Computed values

With DFT-PBEsol, we obtain for Cd3MgS3Se (No. 156) (P = 4 GPa) a calculated smallest direct gap of 1.089 eV.
With DFT-HSE06, we obtain for GaAg2BO4 (No. 82) ((001)-plane biaxial strain: +0.75%) a calculated smallest direct gap of 2.438 eV, an energy relative to the unstrained cell of 0.491 meV/atom and a mean in-plane stress, positive in tension of 0.916 GPa.
With vdW-DF-C09, we obtain for Mg6CdO7 (Immm) a calculated smallest direct gap of 3.052 eV.
With DFT-r2SCAN, we obtain for Na2Li2HfO4 (C2/m) a calculated smallest direct gap of 3.907 eV.
With DFT-HSE06, we obtain for TiZnLa2O6 (No. 148) a calculated smallest direct gap of 4.922 eV. Experiment gives TiZnLa2O6 (P21/c) a band gap of 3.9 eV (powder, diffuse reflectance).
With DFT-HSE06, we obtain for Ga3Al5As4P4 (R3m) a calculated smallest direct gap of 2.049 eV.
With DFT (LDA), we obtain for MgSrC4 (No. 65) a calculated smallest direct gap of 2.639 eV.
With DFT-HSE06, we obtain for CsKS (R-3m) a calculated smallest direct gap of 3.254 eV.
With HSEsol, we obtain for InKCl3 (No. 146) (+1% biaxial strain in (0001), no Poisson relaxation) a calculated smallest direct gap of 3.404 eV.
With DFT-r2SCAN, we obtain for Ga3AlN4 (P-43m) (+2.4% biaxial strain in the (001) plane) a calculated smallest direct gap of 2.504 eV. Measurements on Ga3AlN4 (alloy, P63mc) find a band gap of 3.95 eV (film, 106 nm, 300 K, spectroscopic ellipsometry).
With DFT-HSE06, we obtain for MgSr2Sb2 (No. 36) (under uniaxial strain of -2.4% in the [001] direction, other dimensions fixed) a calculated smallest direct gap of 1.548 eV, an energy relative to the unstrained cell of 2.339 meV/atom and a uniaxial stress, positive in tension of -0.907 GPa.
With HISS+SOC, we obtain for BiMg2Li3O6 (No. 12) a calculated smallest direct gap of 5.323 eV.
Calculations on Zn2RbBO3Cl2 (No. 155) (P = 6 GPa) with r2SCAN+D4 yield a calculated smallest direct gap of 4.443 eV.
With DFT-HSE06, we obtain for Al3Ga2In2N7 (No. 160) a calculated smallest direct gap of 1.739 eV.
Calculations on ZnMgS2 (No. 115) ((001)-plane biaxial strain: +1%) with DFT-HSE06 yield a calculated smallest direct gap of 3.629 eV.
With DFT-HSE06, we obtain for In2BaTeSe3 (No. 5) a calculated smallest direct gap of 2.709 eV.